DFT results

1. α-potassium acid fluoride in I4/mcm, no. 140: rev-vdW-DF2 (remark: without LO-TO splitting) highest Γ-point phonon frequency 1461 1/cm; vs expt.: highest zone-centre phonon = 1450 cm⁻¹ (infrared absorption between 90 and 293 K)
2. wurtzite zinc monoxide: LDA elastic stiffness c33 239 GPa, elastic stiffness c44 37.9 GPa, elastic stiffness c66 41.8 GPa; vs expt.: C33 = 210.9 GPa (single crystal, 300 K), C44 = 44 GPa (wurtzite, 298 K), C66 = 43.9 GPa (wurtzite, single crystal)
3. Ga2Na2GeS6 in Fdd2, no. 43: PBE+D3 lattice parameter a 12.590 angstrom, unit cell dimension b 22.428 angstrom, unit-cell edge length c 7.180 angstrom; vs expt.: a = 12.405, b = 22.73, c = 7.274 Å (single crystal, 293 K, single-crystal X-ray diffraction, on the paper's own axes)
4. titanite (calcium titanosilicate) in C2/c, no. 15: optB86b-vdW lattice parameter a 6.568 angstrom, unit cell dimension b 8.724 angstrom, unit-cell edge length c 7.040 angstrom, interaxial angle β 113.68 degrees